DFT results

At the PET-MAD-S 1.6 (machine-learned potential) level, NaLaZnCd3P4 (space group Pm) shows a G_VRH of 30.27 GPa, a Hill-averaged Young's modulus of 77.55 GPa, a maximum zone-centre vibrational frequency of the computational cell of 316.8 cm^-1 and a ΔE_mix vs. P2/m NaLaCd4P4 and P2/m NaLaZn4P4 of 13.50 meV/atom.

According to MACE-MPA-0+D3(BJ) (machine-learned potential), Ga2InAl7P10 (space group Pm, No. 6) has a G_VRH of 41.38 GPa, a Hill-averaged Young's modulus of 108.3 GPa, a maximum zone-centre vibrational frequency of the computational cell of 464.6 cm^-1 and a ΔE_mix vs. R3m In4GaP5 and R3m Al4GaP5 of 7.182 meV/atom.

According to PET-OMat-S (machine-learned potential), Hf5WMo2N8 (space group Pm) has a G_VRH of 190.5 GPa, a Hill-averaged Young's modulus of 468.4 GPa, a maximum zone-centre vibrational frequency of the computational cell of 611.3 cm^-1, a ΔE_mix vs. Pmn21 W3MoN4 and Pmn21 Hf3MoN4 of -60.07 meV/atom, a VRH Poisson's ratio of 0.230 and a longitudinal sound velocity vl (polycrystalline) of 6.505 km/s.

According to PET-MAD-S 1.6+D3(BJ) (machine-learned potential), zinc-blende cadmium selenide has a G_VRH of 14.57 GPa, a Hill-averaged Young's modulus of 39.87 GPa, a second-order elastic constant C11 of 61.47 GPa, a second-order elastic constant C12 of 44.89 GPa, a second-order elastic constant C44 of 21.25 GPa and a VRH Poisson's ratio of 0.368. When CdSe (F-43m) is measured, the Young's modulus is 53 GPa (film, on GaSb (211)B substrate, nanoindentation). When CdSe (P63mc) is measured, the shear modulus is 15 GPa (polycrystal, 298 K) and the Poisson's ratio is 0.38 (polycrystal, 295 K, from pulse-echo speeds of sound).

At the GFN1-xTB (tight binding) level, ordered Al0.75Ga0.25As (space group Pm-3m, No. 221) shows a G_VRH of 30.37 GPa, a Hill-averaged Young's modulus of 81.36 GPa, a ΔE_mix vs. Fm-3m AlAs and Fm-3m GaAs of -9.183 meV/atom, a VRH Poisson's ratio of 0.339, a longitudinal sound velocity vl (polycrystalline) of 4.797 km/s and a vt (polycrystal) of 2.365 km/s.

According to r²SCAN, ordered Sn0.5Si0.5 (space group Imm2, No. 44) has a G_VRH of 32.23 GPa, a Hill-averaged Young's modulus of 81.56 GPa and a ΔH_mix from the I4/mmm end members Si and Sn of 114.3 meV/atom.

According to PBE, ordered GeTe0.75S0.25 (space group Pm-3m, No. 221) has a G_VRH of 41.87 GPa, a Hill-averaged Young's modulus of 98.63 GPa, a maximum zone-centre vibrational frequency of the computational cell of 95.74 cm^-1, a VRH Poisson's ratio of 0.178, a longitudinal sound velocity vl (polycrystalline) of 4.324 km/s and a vt (polycrystal) of 2.707 km/s.

At the MACE-MPA-0 (machine-learned potential) level, SnGeSi2O8 (space group Pm, No. 6) shows a G_VRH of 140.2 GPa, a Hill-averaged Young's modulus of 349.2 GPa, a maximum zone-centre vibrational frequency of the computational cell of 855.2 cm^-1 and a ΔE_mix vs. Pmn21 GeSiO4 and Pmn21 SnSiO4 of 15.56 meV/atom.

According to PET-MAD-S 1.6 (machine-learned potential), Nb2AsP (space group Cm) has a G_VRH of 94.93 GPa, a Hill-averaged Young's modulus of 238.4 GPa and a VRH Poisson's ratio of 0.256.

According to PET-OMat-S (machine-learned potential), HfBaCCl (space group R3m, No. 160) has a G_VRH of 39.50 GPa, a Hill-averaged Young's modulus of 99.08 GPa, a second-order elastic constant C11 of 154.5 GPa, a second-order elastic constant C12 of 47.28 GPa, a second-order elastic constant C13 of 26.80 GPa and a second-order elastic constant C33 of 108.1 GPa.

At the SevenNet-l3i5 (machine-learned potential) level, antiperovskite InSc3C shows a G_VRH of 53.77 GPa, a Hill-averaged Young's modulus of 134.0 GPa, a second-order elastic constant C11 of 181.5 GPa, a second-order elastic constant C12 of 41.04 GPa and a second-order elastic constant C44 of 44.94 GPa.

According to SevenNet-l3i5 (machine-learned potential), Ga2InAl2Sb5 (space group C2, No. 5) has a G_VRH of 16.78 GPa, a Hill-averaged Young's modulus of 43.66 GPa, a maximum zone-centre vibrational frequency of the computational cell of 267.1 cm^-1, a ΔE_mix vs. C2 In3Ga2Sb5 and C2 Al3Ga2Sb5 of 2.053 meV/atom, a VRH Poisson's ratio of 0.301 and a hardness (Vickers, empirical estimate) of 2.534 GPa.